{"formula": "γ-Fe", "case": "Au at a substitutional site, 1 of 27 replaced", "xc": "DFT-PBEsol", "remark": "doubtful", "substitution energy [eV]": 1.1}
{"formula": "hcp Rb", "sg": "P63/mmc", "xc": "DFT-PBEsol", "density of states within about 0.4 eV of the Fermi level [states/eV per atom]": 0.880}
{"formula": "Ge2MnO7Sr2 melilite", "case": "neutral vacancy on the O sublattice (site 1 of 3), supercell size: 48 atoms", "xc": "DD-PBE0", "theoretical widest gap near the Fermi level [eV]": 4.802, "theoretical gap between filled and empty levels [eV]": 4.802, "net spin moment of the cell [μB]": 20, "largest spin moment on one atom [μB]": 4.285, "lab value": "undoped Ge2MnO7Sr2 (P-421m): band gap 3.5 eV (powder, diffuse reflectance)"}
{"formula": "MoTa4W5", "sg": "P4/mmm", "case": "substitutional Hf on the Ta site (site 1 of 2), 1 of 16 replaced", "xc": "vdW-DF-cx", "density of states within about 0.4 eV of the Fermi level [states/eV per atom]": 0.624}
{"formula": "BSi2P", "sg": "I-42d", "case": "As substituting for P, 1 in 16", "xc": "TPSSh", "theoretical widest gap near the Fermi level [eV]": 0.832, "theoretical gap between filled and empty levels [eV]": 0.832}
{"formula": "In4S3Se3", "sg": "Pm", "case": "free-standing 2D crystal, 1-layer-thick film", "xc": "PBEsol+D3", "remark": "doubtful", "ionization energy [eV]": 5.0}
{"formula": "MnO8Sb2Sn", "sg": "Cmmm", "case": "(010) face, t_film = 10.2 Å", "xc": "DFT-HSE06", "remark": "not the ground state; doubtful", "theoretical band gap [eV]": 0.7}
{"formula": "LaY2IrO7", "sg": "Cmcm", "xc": "DFT-PBEsol", "magnetic moment [μB per atom]": 0.2}
{"formula": "Ni4Pd", "case": "(110) thin film, thickness ≈ 9 Å, indexed as {100} in the underlying cubic cell, Pt substituted for the outermost Pd", "xc": "DFT-HSE06", "remark": "doubtful: the run may have ended in a false, metastable or unconverged electronic or spin state", "density of states within about 0.2 eV of the Fermi level [states/eV per atom]": 0.233, "spin polarisation near the Fermi level [%]": -16.47, "largest spin moment on one atom [μB]": 1.296}
{"formula": "Co5GaC2", "sg": "Immm", "xc": "DFT-HSE06", "remark": "not the ground state", "magnetic moment [μB per atom]": 0.9}
{"formula": "Zr2MoCu", "case": "(110) film, about 7 Å thick, with Au for the outermost Cu", "xc": "DFT (LDA)", "work function [eV]": 4.1}
{"formula": "CoPtW2", "sg": "I4/mmm", "case": "(100) face, t_film = 9.4 Å", "xc": "r²SCAN+rVV10", "surface energy [J/m²]": 3.7}
{"formula": "BaCa4Te3Se2", "sg": "Cm", "xc": "DFT-HSE06", "energy of mixing from BaCa4Te5 and BaCa4Se5 in the C2/m structure [meV/atom]": 17.00}
{"formula": "InPtRh2", "sg": "I4/mmm", "case": "neutral vacancy on the In sublattice, 32-atom cell, chemical potentials of the pure elements", "xc": "r²SCAN+SOC", "formation energy [eV]": 2.9}
{"formula": "Zr2TaRh", "sg": "P4/mmm", "xc": "DFT-PBEsol", "formation energy [eV per atom]": -0.4}
{"formula": "Np2Ni2In", "sg": "P4/mbm", "case": "(100) surface, 3.5 Å film", "xc": "DFT-PBEsol", "remark": "not the ground state", "work function [eV]": 2.9}